Crystal	Space group	System	Theory	Result	experiment
Ag2CuSnS4	I-4	aluminum-on-tin substitution, 1 out of 4	r2SCAN	lattice parameter a 5.677 angstrom; lattice parameter c 10.80 angstrom; mean dopant–neighbour distance over the 4 closest atoms 2.263 angstrom; lattice volume change on a per-atom basis -1.929 %	-
L10 AuCu	-	-	r2SCAN	lattice parameter a 2.852 angstrom; lattice parameter c 3.570 angstrom	a = 2.8, c = 3.67 Å (X-ray diffraction)
TiMoNi2Al4	Pmm2	-	r2SCAN	lattice parameter a 2.804 angstrom; lattice parameter b 4.345 angstrom; lattice parameter c 9.061 angstrom	-
La5Ag4Cu	P4/mmm	-	r2SCAN	lattice parameter a 3.779 angstrom; lattice parameter c 18.93 angstrom; ρ 7.307 g cm⁻³; average distance from each atom to its closest neighbor 3.256 angstrom; mean bond length at the Cu site for 8-fold coordination 3.175 angstrom	-